crystal & symmetry & system & method & result & experimental value \\
\hline
ScSbSe3 & R3m, #160 & - & PET-OMAD-S (machine-learned potential) & volume per atom 24.6 Å³/atom & - \\
PdAg3 & Cmmm, #65 & - & r²SCAN & D(E) averaged from about 0.2 eV below to about 0.2 eV above E_F 0.293 states/eV per atom & - \\
Mg3Zn5O8 & Cm, #8 & - & GGA-PBE & D_calc 4.254 g/cm^3; avg. NN distance r_NN 1.967 Å; a 7.913 Å; unit cell dimension b 7.937 Å; unit-cell parameter c 6.561 Å; lattice angle β of the conventional cell 90.01 deg & - \\
willemite-II Si3N4 & I-43d & - & LDA & theoretical band gap E_g 4.02 eV & Si3N4 (amorphous): band gap 5.0 eV (298 K) \\
CuGe2SnO5 & P3m1, #156 & +1.5% [1-100] uniaxial strain & rev-vdW-DF2 & volume per atom 14.8 Å³/atom & - \\
CdZnSe2 & R3m, #160 & - & GGA-PBE & theoretical band gap E_g 0.62 eV & CdZnSe2 (alloy, F-43m): band gap 2.1 eV (experimental value quoted from Adachi's 2009 compilation) \\
K2LaAlTe4 & C2/m, #12 & - & GGA-PBE & theoretical direct band gap 0.255 eV & - \\
TaAsF & P3m1, #156 & lattice parameters set to TaPF values & r²SCAN+rVV10 & D(E) averaged from about 0.2 eV below to about 0.2 eV above E_F 0.683 states/eV per atom; Fermi velocity averaged over the Fermi surface 3.583 10⁵ m/s & - \\